First-principles data

formula & space group & case & functional & remark & highest zone-center phonon [cm⁻¹] & lab value \\
\hline
Al$_3$BSb$_2$As$_2$ & #25 & - & MACE-MPA-0 (machine-learned potential) & without LO-TO splitting & 418 & - \\
rock-salt NaCl & - & - & SevenNet-0 (machine-learned potential) & without LO-TO splitting & 149 & NaCl (Fm-3m): highest zone-centre phonon = 164 cm⁻¹ (film, far-infrared transmission) \\
TaBaSe2 & P-6m2 & - & PET-OMAD-S (machine-learned potential) & without LO-TO splitting & 258 & - \\
SnSe$_2$ & #136 & - & DFT (PBE) & without LO-TO splitting & 189 & - \\
ZrGeSi$_4$N$_8$ & #82 & - & GFN1-xTB (tight binding) & without LO-TO splitting & 848 & - \\
zinc-blende AlP & - & -0.8% biaxial strain parallel to (110) & DFT (PBE) & without LO-TO splitting & 434 & unstrained AlP (zincblende, F-43m): zone-centre TO phonon = 54.5 meV \\
GeSc$_3$SbSe$_7$ & #156 & - & rVV10 & without LO-TO splitting & 267 & - \\
TiRuO$_4$ & #113 & uniaxially strained by +0.5% along [001] & SevenNet-0 (machine-learned potential) & without LO-TO splitting & 705 & - \\
PbHgTe2 & P-4m2 & - & MACE-MPA-0 (machine-learned potential) & without LO-TO splitting & 98 & - \\
PbTaO$_3$ & #221 & - & MACE-MPA-0 (machine-learned potential) & without LO-TO splitting & 399 & - \\
PbSi5 & P3m1 & - & PET-OMat-S (machine-learned potential) & without LO-TO splitting & 468 & - \\
ordered Si$_{0.5}$Sn$_{0.5}$ & #186 & [1$\bar{1}$00] axis strained by +2%, remaining dimensions unchanged & GFN1-xTB (tight binding) & without LO-TO splitting & 353 & - \\
WRu$_3$O$_8$ & #12 & - & PET-OMAD-S (machine-learned potential) & without LO-TO splitting & 784 & - \\
Na3As-type Na$_3$Sb & - & +2.4% biaxial strain parallel to (11$\bar{2}$0), zero out-of-plane strain & DFT (PBEsol) & without LO-TO splitting & 191 & - \\
ordered In$_{0.75}$Ga$_{0.25}$Se$_{0.5}$S$_{0.5}$ & #156 & at p = 3 GPa & PET-MAD-S 1.6+D3(BJ) (machine-learned potential) & without LO-TO splitting & 312 & - \\
RuPd$_2$Pt$_3$Si$_3$ & #38 & - & PET-OMat-S (machine-learned potential) & without LO-TO splitting & 397 & - \\
ordered W$_{0.5}$Mo$_{0.5}$O$_3$ & #99 & - & MACE-MPA-0 (machine-learned potential) & without LO-TO splitting & 964 & - \\
ScAlP$_2$ & #156 & - & PET-OMat-S (machine-learned potential) & without LO-TO splitting & 377 & - \\
MoS2 & - & sheet & DFT (PBEsol) & without LO-TO splitting & 472 & - \\
ZnSiN$_2$ & #156 & - & PET-OMat-S (machine-learned potential) & without LO-TO splitting & 977 & - \\
ordered Cd$_{0.5}$Zn$_{0.5}$S$_{0.5}$Se$_{0.5}$ & #160 & +0.5% biaxial strain parallel to (0001) & Stillinger-Weber (force field) & without LO-TO splitting & 422 & - \\
Sc$_4$YN$_5$ & #12 & - & PET-MAD-S 1.6+D3(BJ) (machine-learned potential) & without LO-TO splitting & 627 & - \\
Ru4Ge3C & R3 & - & DFT (PBE) & without LO-TO splitting & 600 & - \\
KTiSSe & #25 & - & SevenNet-0 (machine-learned potential) & without LO-TO splitting & 300 & - \\
CuPt-ordered In2PAs & R3m & +1% uniaxial strain along [0001], other dimensions held & PBE+D3(BJ) & without LO-TO splitting & 298 & - \\
ZrGeCSi & #156 & - & PET-OMAD-S (machine-learned potential) & without LO-TO splitting & 632 & - \\
SrAuAs & #194 & +3% biaxial strain parallel to (10$\bar{1}$0), zero out-of-plane strain & DFT (PBE) & without LO-TO splitting & 132 & - \\
Pb$_3$ZrTi$_2$O$_9$ & #99 & - & SevenNet-l3i5 (machine-learned potential) & without LO-TO splitting & 895 & - \\
AlSc$_2$N$_3$ & #71 & - & PET-OMat-S (machine-learned potential) & without LO-TO splitting & 613 & - \\
GaSb-I & - & -1% biaxial strain parallel to (001) & DFT (PBEsol) & without LO-TO splitting & 227 & GaSb (F-43m): highest zone-centre phonon = 226 cm⁻¹ (by Raman scattering, on a bulk sample) \\
hexagonal MoP & - & -2% biaxial strain parallel to (10$\bar{1}$0) & SevenNet-l3i5 (machine-learned potential) & without LO-TO splitting & 381 & unstrained MoP (P-6m2): highest zone-centre phonon = 409 cm⁻¹ (single crystal, Raman at room temperature) \\
BiTaBr8 & P2/m & - & optB88-vdW & without LO-TO splitting & 243 & - \\